Calculated properties

β-elemental tin (space group I41/amd, #141), ε_[100] = +1%, uniaxial | r2SCAN+rVV10 | electronic density of states near the Fermi level (within about 0.2 eV) 0.437 states/eV per atom | mean magnitude of the group velocity on the Fermi surface 13.34 10⁵ m/s | ΔE vs. the undeformed cell 0.364 meV per atom | longitudinal stress in uniaxial tension (+) or compression (−) 0.489 GPa
CaP4 (space group P21/c, #14) | r2SCAN meta-GGA | average Ca-site bond length (6 nearest neighbors) 2.967 Å
zinc-blende ZnSe (space group F-43m), +3% uniaxial strain along [001], other dimensions held | r2SCAN meta-GGA (remark: without LO-TO splitting) | ω_max(Γ) 195 cm^-1; vs experimental value: unstrained ZnSe (zinc blende, F-43m): highest zone-centre phonon 205 cm⁻¹ (powder, 300 K, Raman scattering)
Re3S5Te (space group Cm, #8) | HSE06+D3(BJ) | electronic density of states near the Fermi level (within about 0.2 eV) 0.356 states/eV per atom
Cu4TiAgPt4 (space group Pmmm, #47) | EAM (force field) (remark: doubtful: it relaxed to a cell whose proportions differ from the given one's by over 8%) | lowest optical phonon frequency at Γ (imaginary shown as negative) 34.95 cm^-1
SnHgK2Se4 (space group I-42m, #121), +3% (001) biaxial strain | r2SCAN+rVV10 | average volume per atom 29.6 Å³ per atom; vs experimental value: unstrained SnHgK2Se4 (I-42m): volume 28.27 Å³/atom (diffraction)
Li8Cr (space group I4/mmm, #139) | DFT (PBEsol) | bulk modulus 17 GPa
Cu2Pt3Ni3Co4 (space group I4/mmm, #139) | optB88-vdW (remark: doubtful: it includes the strain energy of another functional's geometry) | E_form -0.06 eV/atom